[HSE06] galena (PbS) (Fm-3m): electronic permittivity = 13.4, refractive index = 3.65, birefringence = 0.000, reflectance below the gap = 0.325, electronic polarisability = 10.1 Å³ per formula unit [measured: electronic permittivity = 17 (cubic), refractive index = 3.88 (at 413.3 nm)]
[r2SCAN and r2SCAN+rVV10] AlSb: electronic permittivity = 10.2, ionic permittivity = 1.29, refractive index = 3.19, birefringence = 0.000, reflectance below the gap = 0.273, electronic polarisability = 10.5 Å³ per formula unit [measured: electronic permittivity = 10.24 (zincblende, from refractive index), refractive index = 3.3 (at 2000 nm, at 2 µm wavelength)]
[HSE06] monoclinic MnH2C6O4S (C2/c): electronic permittivity = 3.00, refractive index = 1.73, birefringence = 0.344, reflectance below the gap = 0.072, electronic polarisability = 16.2 Å³ per formula unit
[HSE06] GeO2 (Pna21): electronic permittivity = 2.59, refractive index = 1.61, birefringence = 0.008, reflectance below the gap = 0.054, electronic polarisability = 3.82 Å³ per formula unit [measured: GeO2 (P42/mnm): electronic permittivity = 4.1 (in the basal plane); GeO2 (amorphous): refractive index = 1.571; GeO2 (hexagonal, P3121): size of the birefringence = 0.04]
[HSE06] orthorhombic ZnTa2O6 (Imm2): electronic permittivity = 4.68, refractive index = 2.16, birefringence = 0.124, reflectance below the gap = 0.135, electronic polarisability = 14.3 Å³ per formula unit
[r2SCAN and r2SCAN+rVV10] rhombohedral Bi3SbTe6 (R-3m): electronic permittivity = 26.6, ionic permittivity = 62.0, refractive index = 5.16, birefringence = 1.107, reflectance below the gap = 0.456, electronic polarisability = 73.8 Å³ per formula unit
[HSE06] orthorhombic BaO3 (Aea2): electronic permittivity = 2.80, refractive index = 1.67, birefringence = 0.090, reflectance below the gap = 0.064, electronic polarisability = 6.01 Å³ per formula unit
[HSE06] tetragonal Ag2BeSiS4 (I-4): electronic permittivity = 5.53, refractive index = 2.35, birefringence = 0.090, reflectance below the gap = 0.163, electronic polarisability = 22.0 Å³ per formula unit
[HSE06] monoclinic VOF3 (P21/c): electronic permittivity = 2.50, refractive index = 1.58, birefringence = 0.037, reflectance below the gap = 0.051, electronic polarisability = 5.05 Å³ per formula unit
[HSE06] orthorhombic SrSc2O4 (Cmcm): electronic permittivity = 3.92, refractive index = 1.98, birefringence = 0.036, reflectance below the gap = 0.108, electronic polarisability = 10.4 Å³ per formula unit
[HSE06] orthorhombic MgHg2S3 (Imm2): electronic permittivity = 5.91, refractive index = 2.43, birefringence = 0.061, reflectance below the gap = 0.174, electronic polarisability = 21.8 Å³ per formula unit
[HSE06] monoclinic MoSbOF9 (P21/c): electronic permittivity = 2.18, refractive index = 1.48, birefringence = 0.017, reflectance below the gap = 0.037, electronic polarisability = 11.5 Å³ per formula unit